Simulation summary

With PBE, we obtain for Na2O2 (disodium peroxide) in No. 189 a volume of 12.8 Å3/atom. In experiments on Na2O2 (P-62m), the volume is 12.40 Å³/atom (diffraction).
Calculations on Pd2Ga in No. 62 with RPBE yield a volume of 15.4 Å3/atom. In the lab, it shows a volume of 14.54 Å³/atom (diffraction).
Calculations on RuSe2 (ruthenium diselenide) in No. 205 with HSE06+D3 yield a volume of 16.8 Å3/atom. In experiments on it, the volume is 17.42 Å³/atom (diffraction).
Calculations on LiBaB9O15 in No. 167 with revPBE yield a volume of 12.3 Å3/atom. When LiBaB9O15 (R-3c) is measured, the volume is 11.37 Å³/atom (293 K, diffraction).
With BEEF-vdW, we obtain for A15 Cr3Ir a volume of 12.9 Å3/atom. Experiment gives it a volume of 12.71 Å³/atom (diffraction).
Calculations on Pb5S2I6 in No. 12 with LAK yield a volume of 39.8 Å3/atom. When it is measured, the volume is 35.26 Å³/atom (diffraction).
With PET-OMATPES (a learned potential that was trained on r²SCAN), at its own relaxed structure and not DFT's, we obtain for CuSO4 (cupric sulfate) in No. 62 a volume of 11.2 Å3/atom. As measured, it has a volume of 11.27 Å³/atom (100 K, diffraction).
Calculations on rock-salt YN in Fm-3m with PBE0 yield a volume of 14.6 Å3/atom. Experimentally, YN (Fm-3m) has a volume of 14.65 Å³/atom (diffraction).
Calculations on Th2Se5 in Pbcn with SCAN yield a volume of 24.4 Å3/atom. Experimentally, it has a volume of 24.07 Å³/atom (diffraction).
With r²SCANh, we obtain for Ba2B10O17 in P-1 a volume of 10.7 Å3/atom. In the lab, Ba2B10O17 (P-1) shows a volume of 10.64 Å³/atom (296 K, diffraction).
With PBE, we obtain for layered perovskite SRO214 in No. 139 a volume of 13.8 Å3/atom. Experimentally, it has a volume of 13.55 Å³/atom (100 K, diffraction).
With rVV10, we obtain for RbTbSe2 in R-3m a volume of 31.3 Å3/atom. Measurements on RbTbSe2 (R-3m) find a volume of 30.37 Å³/atom (153 K, diffraction).
With PBE, we obtain for W10O29 in No. 10 a volume of 14.2 Å3/atom. When W10O29 (P2/m) is measured, the volume is 13.67 Å³/atom (diffraction).
Calculations on cuprostibite (dicopper antimonide) with PBE+D3 yield a volume of 15.7 Å3/atom. In the lab, it shows a volume of 16.28 Å³/atom (diffraction).
Calculations on aragonite-type strontium carbonate with MS2 yield a volume of 12.9 Å3/atom. In the lab, it shows a volume of 12.84 Å³/atom (diffraction).
Calculations on NaCl-type terbium(III) nitride with BEEF-vdW yield a volume of 15.2 Å3/atom. Measurements on it find a volume of 15.01 Å³/atom (diffraction).
Calculations on diaspore (aluminium oxide hydroxide) in No. 62 with revTPSS yield a volume of 7.5 Å3/atom. In experiments on it, the volume is 7.37 Å³/atom (diffraction).
Calculations on LaNi in No. 63 with r2SCAN yield a volume of 22.7 Å3/atom.
Calculations on CsVO3 (cesium vanadium trioxide) in No. 57 with vdW-DF3-opt2 yield a volume of 18.9 Å3/atom. As measured, it has a volume of 19.11 Å³/atom (diffraction).
Calculations on Ru2TiSi in No. 225 with r²SCAN-L yield a volume of 13.4 Å3/atom.
Calculations on FeB-type HfSi in Pnma with revPBE yield a volume of 17.4 Å3/atom. In experiments on it, the volume is 16.97 Å³/atom (diffraction).
With r2SCAN, we obtain for orthorhombic dicalcium germanide a volume of 27.8 Å3/atom. In the lab, Ca2Ge (P63mc) shows a volume of 31.39 Å³/atom (diffraction).
With HSE06, we obtain for LaCoGe3 in No. 107 a volume of 18.3 Å3/atom. Measurements on it find a volume of 18.67 Å³/atom (diffraction).
With optB86b-vdW, we obtain for monoclinic germanium monophosphide a volume of 20.8 Å3/atom. Experiment gives it a volume of 20.75 Å³/atom (90 K, diffraction).